Computed values

Ba$_4$PbZr$_5$O$_{15}$ (Cmmm, #65)
functional: GGA-PBE
computed band gap: 3.27 eV

layered LiCoO2 (R-3m, rhombohedral)
functional: GGA-PBEsol
remark: doubtful
computed band gap: 0.97 eV

NbWO$_4$ (Pmn2$_1$, #31), +1.2% biaxial strain in the (001) plane
functional: GGA-PBE
computed band gap: 0.00 eV

ordered GeZr$_{0.5}$Ti$_{0.5}$O$_4$ (P2, #3), -0.75% biaxial strain in the (001) plane
functional: mBJ
computed band gap: 3.67 eV

SnPt2S6 (P-3m1), -2% biaxial strain in the (0001) plane
functional: HSE
computed band gap: 1.05 eV

ordered Ba$_{0.5}$Sr$_{0.5}$TiO$_3$ (Pmm2, #25)
functional: RPBE
remark: doubtful: the cell's symmetry or starting geometry may have kept it from a lower structure
computed band gap: 1.93 eV
expt.: Ba0.5Sr0.5TiO3 (alloy, Pm-3m): optical gap = 3.96 eV (film)

BiSb3Se2Te4 (Imm2)
functional: r²SCAN
computed band gap: 0.00 eV

SrGeSe3 (R32)
functional: HSE03
computed band gap: 0.00 eV

Ta$_2$Si$_2$CGe$_3$ (Cmm2, #35), at 4 GPa
functional: GGA-PBE
computed band gap: 0.00 eV

BaAlSiH (P3m1, #156), -2.4% biaxial strain in the (0001) plane
functional: GW (G₀W₀@LDA)
remark: doubtful: the step to a band edge, which was taken from another method's bands, may not hold here
computed band gap: 1.24 eV

AsI3 (R-3), +1.6% uniaxial strain along [1-100]
functional: HSE06@PBE
computed band gap: 2.83 eV
expt.: unstrained AsI3 (R-3): band gap = 2.08 eV (293 K, indirect, optical absorption)

Ag2PdPbO4 (I-4m2), at 4.5 GPa
functional: GGA-PBE
computed band gap: 0.00 eV

α-KHF$_2$, +0.75% uniaxial strain along [110]
functional: GGA-PBEsol
computed band gap: 7.06 eV

ordered InGa$_{0.5}$Al$_{0.5}$O$_3$ (P$\bar{6}$m2, #187)
functional: PBE0@PBE
computed band gap: 4.18 eV

AlTaO$_4$ (Cmc2$_1$, #36)
functional: GGA-PBE
computed band gap: 3.34 eV

MnAl (Pm$\bar{3}$m, #221), on the lattice of MnFe
functional: revTPSS
computed band gap: 0.00 eV

ordered Sn$_{0.5}$Si$_{0.5}$C (P3m1, #156), +1.2% biaxial strain in the (0001) plane
functional: HSE
computed band gap: 1.97 eV

Ru$_2$Ni (Fm$\bar{3}$m, #225), on the lattice of Fe2Ni
functional: r²SCAN
computed band gap: 0.00 eV

2H-WSSe
functional: GW (G₀W₀@LDA)
remark: doubtful
computed band gap: 1.13 eV
expt.: WSSe (P3m1): optical gap = 1.9 eV (film, 1 layer, 0 K, photoluminescence)

AlPt$_3$ (Pm$\bar{3}$m, #221)
functional: r²SCAN
computed band gap: 0.00 eV

MgGeN$_2$ (P3m1, #156)
functional: HSE
computed band gap: 1.27 eV
expt.: MgGeN2 (Pna21): band gap = 4.28 eV (film, optical transmittance)

CdZnS2 (P3m1)
functional: GGA-PBE
computed band gap: 1.45 eV

NiCo$_2$Si$_6$ (P$\bar{3}$m1, #164)
functional: r²SCAN
computed band gap: 0.00 eV

β′-TaRu, started as P4/mmm
functional: r²SCAN
computed band gap: 0.00 eV